Computed values

Crystal & Symmetry & measured & Functional & Result \\
\hline
Heusler Ni2HfAl & Fm-3m & - & revTPSS & spin moment of Ni 0.00 μB \\
spinel mercury chromium selenide & - & - & B3LYP & formation energy -0.69 eV/atom \\
CsYZnSe₃ & Cmcm & volume = 29.82 Å³/atom (153 K, diffraction) & HSEsol & volume 29.4 Å³/atom \\
RbSc(SeO₃)₂ & P6₃mc & - & DFT (r2SCAN) & cohesive energy 4.58 eV per atom \\
Hf3Si2 & P4/mbm & a = 7 Å (U3Si2 type) & AM05 & lattice constant a 6.979 Å; lattice constant c 3.597 Å \\
L10 PtHg & - & - & optB86b-vdW & formation energy 0.01 eV/atom \\
YCo₃B₂ & P6/mmm & - & MS2 & spin moment of Co 0.60 μB \\
spinel zinc chromite & - & volume = 10.32 Å³/atom (298 K, diffraction) & revPBE & volume 10.8 Å³/atom \\